{"compound": "Rb2ThTeO6", "space_group": "Fm-3m", "method": "r²SCAN shifted to the HSE06 gap", "refractive index in the long-wavelength limit": 1.88, "high-frequency dielectric constant": 3.53, "n(589 nm)": 1.91, "Abbe coefficient": 45, "threshold energy for direct absorption of 1 per micrometer [eV]": 5.46, "theoretical optical absorption onset relative to Eg [eV]": 0.64}
{"compound": "K2PtICl3", "space_group": "Amm2", "method": "r²SCAN+rVV10 shifted to the HSE06 gap", "refractive index in the long-wavelength limit": 1.85, "high-frequency dielectric constant": 3.44, "n(589 nm)": 1.91, "birefringence in the long-wavelength limit": 0.253, "birefringence at 589 nm": 0.295, "threshold energy for direct absorption of 1 per micrometer [eV]": 3.61}
{"compound": "KPb2LaSe4", "space_group": "P2/m", "method": "r²SCAN shifted to the HSE06 gap with spin–orbit coupling", "refractive index in the long-wavelength limit": 2.97, "high-frequency dielectric constant": 8.84, "n(589 nm)": 3.55, "birefringence in the long-wavelength limit": 0.162, "birefringence at 589 nm": 0.489, "threshold energy for direct absorption of 1 per micrometer [eV]": 1.72}
{"compound": "BaCaCuO3", "space_group": "C2/m", "method": "r²SCAN shifted to the HSE06 gap", "refractive index in the long-wavelength limit": 2.19, "high-frequency dielectric constant": 4.80, "n(589 nm)": 2.36, "birefringence in the long-wavelength limit": 0.636, "birefringence at 589 nm": 0.949, "threshold energy for direct absorption of 1 per micrometer [eV]": 3.27}
{"compound": "P2Te2O9", "space_group": "Cc", "method": "r²SCAN shifted to the HSE06 gap", "refractive index in the long-wavelength limit": 1.90, "high-frequency dielectric constant": 3.63, "n(589 nm)": 1.94, "birefringence in the long-wavelength limit": 0.076, "birefringence at 589 nm": 0.084, "Abbe coefficient": 33, "lab value": "size of the birefringence 0.1061 (at 1013.98 nm, from measured refractive indices)"}
{"compound": "Ba2HOAt", "space_group": "C2/m", "method": "r²SCAN shifted to the HSE06 gap with spin–orbit coupling", "refractive index in the long-wavelength limit": 2.01, "high-frequency dielectric constant": 4.05, "n(589 nm)": 2.09, "birefringence in the long-wavelength limit": 0.033, "birefringence at 589 nm": 0.039, "Abbe coefficient": 18}
{"compound": "LiBaScBr6", "space_group": "P-31c", "method": "r²SCAN+rVV10 shifted to the HSE06 gap", "refractive index in the long-wavelength limit": 1.83, "high-frequency dielectric constant": 3.36, "n(589 nm)": 1.88, "birefringence in the long-wavelength limit": 0.001, "birefringence at 589 nm": 0.002, "Abbe coefficient": 26}
{"compound": "Rb4Ac3BiS8", "space_group": "R-3m", "method": "r²SCAN+rVV10 shifted to the HSE06 gap", "refractive index in the long-wavelength limit": 2.23, "high-frequency dielectric constant": 4.96, "n(589 nm)": 2.36, "birefringence in the long-wavelength limit": 0.123, "birefringence at 589 nm": 0.160, "Abbe coefficient": 12}
{"compound": "PbNiF6", "space_group": "R-3", "method": "r²SCAN+U shifted to the HSE06 gap", "refractive index in the long-wavelength limit": 1.66, "high-frequency dielectric constant": 2.75, "n(589 nm)": 1.70, "birefringence in the long-wavelength limit": 0.013, "birefringence at 589 nm": 0.017, "Abbe coefficient": 20}
{"compound": "CrPuO3", "space_group": "Pnma", "method": "r²SCAN+U shifted to the HSE06 gap", "refractive index in the long-wavelength limit": 2.27, "high-frequency dielectric constant": 5.17, "n(589 nm)": 2.37, "birefringence in the long-wavelength limit": 0.031, "birefringence at 589 nm": 0.039, "threshold energy for direct absorption of 1 per micrometer [eV]": 2.82}
{"compound": "CsNaMnBr4", "space_group": "P21/m", "method": "r²SCAN+U+rVV10 shifted to the HSE06 gap", "refractive index in the long-wavelength limit": 1.73, "high-frequency dielectric constant": 2.99, "n(589 nm)": 1.76, "birefringence in the long-wavelength limit": 0.024, "birefringence at 589 nm": 0.025, "Abbe coefficient": 32}
{"compound": "Ra2PdO3", "space_group": "Immm", "method": "r²SCAN shifted to the HSE06 gap", "refractive index in the long-wavelength limit": 2.21, "high-frequency dielectric constant": 4.89, "n(589 nm)": 2.33, "birefringence in the long-wavelength limit": 0.243, "birefringence at 589 nm": 0.317, "threshold energy for direct absorption of 1 per micrometer [eV]": 2.91}
{"compound": "BaCuBr5", "space_group": "C2/c", "method": "r²SCAN+rVV10 shifted to the HSE06 gap", "refractive index in the long-wavelength limit": 2.94, "high-frequency dielectric constant": 8.67, "n(589 nm)": 2.43, "birefringence in the long-wavelength limit": 1.626, "birefringence at 589 nm": 1.713, "threshold energy for direct absorption of 1 per micrometer [eV]": 1.15}
{"compound": "AgCrO3F", "space_group": "C2/m", "method": "r²SCAN shifted to the HSE06 gap", "refractive index in the long-wavelength limit": 2.17, "high-frequency dielectric constant": 4.70, "n(589 nm)": 2.33, "birefringence in the long-wavelength limit": 0.364, "birefringence at 589 nm": 0.461, "Abbe coefficient": 8.2}
{"compound": "EuMnOS", "space_group": "P63mc", "method": "r²SCAN shifted to the HSE06 gap", "refractive index in the long-wavelength limit": 2.59, "high-frequency dielectric constant": 6.72, "n(589 nm)": 2.65, "birefringence in the long-wavelength limit": 0.080, "birefringence at 589 nm": 0.446, "threshold energy for direct absorption of 1 per micrometer [eV]": 1.75}
{"compound": "ZnCoCr4O8", "space_group": "F-43m", "method": "r²SCAN+U shifted to the HSE06 gap", "refractive index in the long-wavelength limit": 2.09, "high-frequency dielectric constant": 4.38, "n(589 nm)": 2.15, "Abbe coefficient": 29, "threshold energy for direct absorption of 1 per micrometer [eV]": 4.41, "theoretical optical absorption onset relative to Eg [eV]": 0.15}
{"compound": "PbCd(CO3)2", "space_group": "R-3", "method": "r²SCAN shifted to the HSE06 gap", "refractive index in the long-wavelength limit": 1.83, "high-frequency dielectric constant": 3.35, "n(589 nm)": 1.86, "birefringence in the long-wavelength limit": 0.184, "birefringence at 589 nm": 0.198, "Abbe coefficient": 36}
{"compound": "Cs2RbIrCl6", "space_group": "Fm-3m", "method": "r²SCAN+rVV10 shifted to the HSE06 gap", "refractive index in the long-wavelength limit": 1.76, "high-frequency dielectric constant": 3.08, "n(589 nm)": 1.78, "Abbe coefficient": 37, "threshold energy for direct absorption of 1 per micrometer [eV]": 5.70, "theoretical optical absorption onset relative to Eg [eV]": 2.05}
{"compound": "C8H8CdN6S2", "space_group": "P21/c", "method": "r²SCAN+rVV10 shifted to the HSE06 gap", "refractive index in the long-wavelength limit": 1.81, "high-frequency dielectric constant": 3.29, "n(589 nm)": 1.86, "birefringence in the long-wavelength limit": 0.290, "birefringence at 589 nm": 0.319, "Abbe coefficient": 29}
{"compound": "K2AcScTe4", "space_group": "P2/m", "method": "r²SCAN+rVV10 shifted to the HSE06 gap", "refractive index in the long-wavelength limit": 2.50, "high-frequency dielectric constant": 6.24, "n(589 nm)": 2.89, "birefringence in the long-wavelength limit": 0.197, "birefringence at 589 nm": 0.412, "threshold energy for direct absorption of 1 per micrometer [eV]": 2.41}
{"compound": "Sb2OTe2", "space_group": "C2/m", "method": "r²SCAN shifted to the HSE06 gap with spin–orbit coupling", "refractive index in the long-wavelength limit": 4.06, "high-frequency dielectric constant": 16.5, "n(589 nm)": 4.91, "birefringence in the long-wavelength limit": 0.316, "birefringence at 589 nm": 1.014, "threshold energy for direct absorption of 1 per micrometer [eV]": 0.55}
{"compound": "K4HCl2F", "space_group": "P2/m", "method": "r²SCAN+rVV10 shifted to the HSE06 gap", "refractive index in the long-wavelength limit": 1.53, "high-frequency dielectric constant": 2.35, "n(589 nm)": 1.55, "birefringence in the long-wavelength limit": 0.008, "birefringence at 589 nm": 0.008, "Abbe coefficient": 41}
{"compound": "C16H8Br2F4N2", "space_group": "P-1", "method": "r²SCAN+rVV10 shifted to the HSE06 gap", "refractive index in the long-wavelength limit": 1.81, "high-frequency dielectric constant": 3.26, "n(589 nm)": 1.87, "birefringence in the long-wavelength limit": 0.472, "birefringence at 589 nm": 0.542, "Abbe coefficient": 18}
{"compound": "NaRuBr6", "space_group": "P42/m", "method": "r²SCAN+rVV10 shifted to the HSE06 gap", "refractive index in the long-wavelength limit": 2.98, "high-frequency dielectric constant": 8.85, "n(589 nm)": 1.46, "birefringence in the long-wavelength limit": 0.019, "birefringence at 589 nm": 0.203, "threshold energy for direct absorption of 1 per micrometer [eV]": 1.15}